{"formula": "In3GaO6", "sg": "R3", "xc": "GGA-PBEsol", "mean atomic volume [A^3/atom]": 12}
{"formula": "Nb4CN3", "sg": "Pmm2", "case": "under 9 GPa pressure", "xc": "GGA-PBEsol", "average DOS within approximately ±0.2 eV of the Fermi level [states/eV per atom]": 0.374}
{"formula": "HgSe", "sg": "Cmcm", "xc": "rev-vdW-DF2", "density [g/cm^3]": 9.240, "mean nearest-neighbour (NN) spacing [angstrom]": 2.821, "unit cell dimension a [angstrom]": 3.935, "lattice parameter b [angstrom]": 12.83, "unit-cell edge length c [angstrom]": 3.982, "avg. NN distance at the Hg site (5 neighbors) [angstrom]": 2.838, "experiment": "HgSe (zincblende, F-43m): density 8.22 g/cm³"}
{"formula": "La2YMn2O7", "sg": "Cmcm", "xc": "PBE+U", "theoretical E_CBM − E_VBM over the mesh k-points only (may exceed the true E_g, taken as 0 if below 0.1 eV) [eV]": 0.00}
{"formula": "antiperovskite Co3InN", "case": "in the ferromagnetic phase", "xc": "GGA-PBE", "net magnetization [μ_B/atom]": 0.5}
{"formula": "InCrO3", "sg": "Pna21", "case": "+2.4% (100) biaxial strain, out-of-plane dimension fixed", "xc": "GGA-PBE", "hole effective mass m_h* harmonically averaged over directions [m₀]": 2.606, "largest atomic spin magnetic moment [μ_B]": 2.840, "E_strain [meV/atom]": 13.94, "average in-plane stress (tensile positive) [GPa]": 8.639, "experiment": "InCrO3 (Pnma): ordered moment 2.5 μB (for Cr, at 1.5 K, by neutron diffraction, on a polycrystal)"}
{"formula": "Pb3GeSSe2Te", "case": "2D form, uniaxially strained by +1.5% along a shortest lattice vector, transverse dimensions unchanged", "xc": "PET-MAD-S 1.6 (machine-learned potential)", "E_strain [meV/atom]": 1.072, "uniaxial stress (tension positive) [N/m]": 0.508}
{"formula": "PtFeNi6", "sg": "Cmmm", "xc": "SevenNet-0 (machine-learned potential)", "mean atomic volume [A^3/atom]": 12}
{"formula": "wurtzite GaAs", "case": "+0.75% strain applied along the [0001] axis", "xc": "PW91", "E_strain [meV/atom]": 0.459, "uniaxial stress (+ tensile, − compressive) [GPa]": 0.960}
{"formula": "FeCl2", "sg": "Pnn2", "xc": "optB88-vdW", "mean atomic volume [A^3/atom]": 20, "experiment": "FeCl2 (R-3m): volume 21.91 Å³/atom (diffraction)"}
{"formula": "ZnSe", "sg": "P63mc", "xc": "HSE06+D3(BJ)-ATM", "theoretical lowest direct bandgap [eV]": 2.278, "experiment": "ZnSe (F-43m): band gap 2.7 eV (bulk)"}
{"formula": "AlSbO4", "sg": "C2221", "case": "under 1.5 GPa pressure", "xc": "WC", "theoretical lowest direct bandgap [eV]": 2.602}
{"formula": "Hf3Si3N8", "sg": "Pm", "xc": "GGA-PBEsol", "mean atomic volume [A^3/atom]": 13}
{"formula": "CuGeSb2Te5", "sg": "P3m1", "case": "-1% strain applied along the [1-100] axis", "xc": "rev-vdW-DF2", "unit cell dimension a [angstrom]": 4.165, "unit-cell edge length c [angstrom]": 16.72, "density [g/cm^3]": 6.675, "mean nearest-neighbour (NN) spacing [angstrom]": 2.892, "shortest bond length from Ge to its first coordination sphere [angstrom]": 2.930, "maximum distance from Ge to its first-shell neighbors [angstrom]": 2.999}
{"formula": "GaS", "case": "2D form", "xc": "HSE06@PBE", "theoretical E_gap [eV]": 3.4}
{"formula": "Hf2Au", "sg": "I4/mmm", "xc": "DFT-LDA", "mean atomic volume [A^3/atom]": 19, "experiment": "volume 20.19 Å³/atom (diffraction)"}
{"formula": "RbMg4ScAs4", "sg": "P2/m", "case": "(001)-plane biaxial strain: +3%", "xc": "GGA-PBE", "remark": "doubtful", "average electron effective mass [m₀]": 0.45}
{"formula": "Zn4As2S", "sg": "P4/mmm", "xc": "GGA-PBE", "remark": "doubtful", "average DOS within approximately ±0.2 eV of the Fermi level [states/eV per atom]": 0.309}
{"formula": "Cd5SeTe4", "sg": "R3m", "case": "(0001)-plane biaxial strain: +0.8%", "xc": "GGA-PBEsol", "mean atomic volume [A^3/atom]": 33}
{"formula": "Ba2LaNbO6", "sg": "C2/m", "case": "(010)-plane biaxial strain: -0.75%", "xc": "AM05", "average electron effective mass [m₀]": 0.75}
{"formula": "Ge3Si3N8", "sg": "R-3m", "case": "(0001)-plane biaxial strain: +1.5%", "xc": "HSE06 hybrid DFT", "theoretical E_gap [eV]": 3.7}
{"formula": "K2NaAlAs2", "sg": "Ibam", "xc": "MACE-MPA-0 (machine-learned potential)", "formation energy per atom [eV per atom]": -0.6}
{"formula": "CrWN2", "sg": "P-6m2", "xc": "GGA-PBE", "net magnetization [μ_B/atom]": 0.2}
{"formula": "CsRbSn2Br6", "sg": "P4/mmm", "xc": "LAK", "formation energy per atom [eV per atom]": -1.4}
{"formula": "SnSSe", "case": "2D form", "xc": "HSE06@PBE", "ionisation energy [eV]": 6.7}
{"formula": "Co7Cu", "sg": "C2/m", "case": "-1% uniaxial strain along [001]", "xc": "GGA-PBEsol", "unit cell dimension a [angstrom]": 7.781, "lattice parameter b [angstrom]": 3.511, "unit-cell edge length c [angstrom]": 6.909, "density [g/cm^3]": 9.342, "mean nearest-neighbour (NN) spacing [angstrom]": 2.431, "shortest bond length from Cu to its first coordination sphere [angstrom]": 2.460}
{"formula": "Cd4ZnSe5", "sg": "I-4m2", "case": "+0.8% uniaxial strain along [001]", "xc": "GGA-PBEsol", "mean atomic volume [A^3/atom]": 27}
{"formula": "Sn2PbSi", "sg": "Pmm2", "case": "+0.75% strain applied along the [010] axis", "xc": "GGA-PBEsol", "unit cell dimension a [angstrom]": 4.447, "lattice parameter b [angstrom]": 4.544, "unit-cell edge length c [angstrom]": 6.387, "density [g/cm^3]": 6.082, "mean nearest-neighbour (NN) spacing [angstrom]": 2.706, "shortest bond length from Pb to its first coordination sphere [angstrom]": 2.711}
{"formula": "HfZr3Se8", "sg": "C2/m", "case": "+2.4% strain applied along the [100] axis", "xc": "r2SCAN meta-GGA", "maximum distance from Zr to its first-shell neighbors [angstrom]": 2.988, "mean ε_trans [%]": -0.353}
{"formula": "BaSrCrO3", "sg": "Imm2", "xc": "GGA-PBEsol", "remark": "not the ground state; doubtful", "largest atomic spin magnetic moment [μ_B]": 2.635}
{"formula": "V4C2AsCl", "sg": "P-6m2", "case": "in the unit cell of Co4C2AsCl", "xc": "r2SCAN meta-GGA", "mean nearest-neighbour (NN) spacing [angstrom]": 2.112, "avg. NN distance at the V site (3 neighbors) [angstrom]": 2.004}
{"formula": "CoGe", "sg": "Pm-3m", "case": "in the unit cell of CoFe", "xc": "r2SCAN meta-GGA", "remark": "doubtful", "net magnetization [μ_B/atom]": 0.5}